Calculated properties

At the MACE-MPA-0+D3(BJ) (machine-learned potential) level, rhombohedral ordered Ga₀.₅Al₁.₅O₃ (space group R3) shows a volume of 9 Å³ per atom. At the PET-OMat-S (machine-learned potential) level, hexagonal Al₅Mo (space group P6₃22) shows a volume of 15 Å³ per atom. Experimentally, it has a volume of 15.43 Å³/atom (diffraction). At the LDA level, tetragonal AlCo₂Ti (space group P4/mmm) (uniaxially strained by -1.6% along [001]) shows a volume of 12 Å³ per atom. At the AM05 level, monoclinic ordered Hf₀.₅Zr₀.₅O₂ (space group Pc) (uniaxially strained by +2% along [010]) shows a volume of 11 Å³ per atom. At the PBEsol level, Ge3Si3N8 (space group C2) (-1.6% biaxial strain in the (001) plane) shows a volume of 10 Å³ per atom. According to PET-OMat-S (machine-learned potential), orthorhombic Zn₆AuNi₅ (space group Pmmm) has a volume of 13 Å³ per atom. At the PBEsol level, rhombohedral PbGeSTe (space group R3m) shows a volume of 26 Å³ per atom. At the MACE-MPA-0+D3(BJ) (machine-learned potential) level, tetragonal ordered Ba₀.₅Ca₀.₅TiO₃ (space group P4/mmm) (ordering with P4/mmm symmetry, 67% of pairs unlike) shows a volume of 12 Å³ per atom. At the GFN1-xTB (tight binding) level, InGaAlP3 (space group P3m1) (P3m1 order with 33% unlike pairs) shows a volume of 23 Å³ per atom. According to MACE-MPA-0 (machine-learned potential), orthorhombic ordered SrZr₀.₅Hf₀.₅O₃ (space group Amm2) has a volume of 15 Å³ per atom. According to LDA, α-Ti (space group P6₃/mmc) has a volume of 16 Å³ per atom. As measured, it has a volume of 17.66 Å³/atom (diffraction). According to PBE+D3(BJ), trigonal ordered SnSSe₀.₅Te₀.₅ (space group P3m1) ((0001) in-plane biaxial strain of +1.5%) has a volume of 26 Å³ per atom. At the PBE level, orthorhombic TiVSi₂ (space group Pmmm) shows a volume of 14 Å³ per atom. According to PBE, perite (BiPbO₂Cl) ((100) in-plane biaxial strain of -2%) has a volume of 20 Å³ per atom. In the lab, unstrained BiPbO2Cl (Cmcm) shows a volume of 19.49 Å³/atom (diffraction). According to LDA, SnGeSeTe (space group R3m) has a volume of 26 Å³ per atom. According to PBE, hexagonal Cd₃NiY₁₀ (space group P6₃/mmc) has a volume of 28 Å³ per atom. At the PBE+D3(BJ) level, trigonal ordered MoSSe₀.₅Te₀.₅ (space group P3m1) shows a volume of 19 Å³ per atom. At the r2SCAN level, wurtzite BeSe (space group P6₃mc) shows a volume of 17 Å³ per atom. According to PET-OMAD-S (machine-learned potential), K2InBiI6 (space group Fm-3m) has a volume of 46 Å³ per atom. According to PBE, trigonal ordered CuGa₀.₅Al₀.₅O₂ (space group P3̄m1) has a volume of 11 Å³ per atom. At the MACE-MPA-0 (machine-learned potential) level, alpha-HFeO₂ (uniaxially strained by +1.5% along [100]) shows a volume of 9 Å³ per atom. In experiments on unstrained HFeO2 (Pnma), the volume is 8.55 Å³/atom (298 K, diffraction). At the PBE level, Nb3VN4 (space group Pm-3m) shows a volume of 10 Å³ per atom. At the optB86b-vdW level, SiC (space group P63/mmc) shows a volume of 16 Å³ per atom. In experiments on SiC (24-layer polytype, R3m), the volume is 10.37 Å³/atom (diffraction). According to PBE+D3(BJ), tetragonal LiH₂N (space group P4₂/ncm) has a volume of 7 Å³ per atom. When LiH2N (I-4) is measured, the volume is 8.13 Å³/atom (diffraction).